AgCuSiTe3 [Cc] by DFT-r2SCAN => V/N 28.1 Å³/atom
As4Sc5Se [Immm] by DFT-r2SCAN => V/N 20.5 Å³/atom
Ta6WMo5N8 [Pmm2] by DFT-r2SCAN => V/N 11.6 Å³/atom
Hg3Re8Se16 [P-1] by r2SCAN+rVV10 => V/N 22.7 Å³/atom
C15Cl8Mo4N3O4 [Amm2] by r2SCAN+rVV10 => V/N 14.0 Å³/atom
AlLa2O6Sc [R-3] by DFT-r2SCAN => V/N 12.1 Å³/atom
Ba6Cu3SbSe16Sn3 [R3c] by DFT-HSE06 => V/N 30.5 Å³/atom
KNbMo2Si6N12 [R32] by DFT-r2SCAN => V/N 12.0 Å³/atom
Al2C2W [P-6m2] by DFT-HSE06 => V/N 11.5 Å³/atom
InK3Sn [Cmc21] by r2SCAN+rVV10 => V/N 41.7 Å³/atom
CoHfTe [F-43m] by DFT-r2SCAN => V/N 18.5 Å³/atom
MgNiP [F-43m] by DFT-r2SCAN => V/N 14.3 Å³/atom
HfO8Ti3 [Cm] by HSE06+D3 => V/N 11.8 Å³/atom
AlGeS [R-3m] by r2SCAN+D4 => V/N 22.2 Å³/atom
CaSn4Te5 [Cmmm] by r2SCAN+rVV10 => V/N 31.9 Å³/atom
Ta6Mo2FeBe3 [P-3m1] by DFT-r2SCAN => V/N 15.1 Å³/atom
fct CoPt by DFT-r2SCAN => V/N 13.4 Å³/atom; vs measured: volume 13.34 Å³/atom (diffraction)
Ir2Mo [Pmmn] by DFT-r2SCAN => V/N 14.6 Å³/atom
Ag2GaAl3 [P-3m1] by DFT-r2SCAN => V/N 16.5 Å³/atom
BBeO5Ta [P21/c] by DFT-HSE06 => V/N 8.5 Å³/atom
AuInZr [F-43m] by DFT-r2SCAN => V/N 22.5 Å³/atom
Fe4HfZr [F-43m] by DFT-r2SCAN => V/N 14.6 Å³/atom
osmium ditelluride [Pnma] by DFT-r2SCAN => V/N 23.7 Å³/atom; vs measured: OsTe2 (Pa-3): volume 21.81 Å³/atom (diffraction)
S4ZnZr6 [Cmcm] by DFT-r2SCAN => V/N 18.8 Å³/atom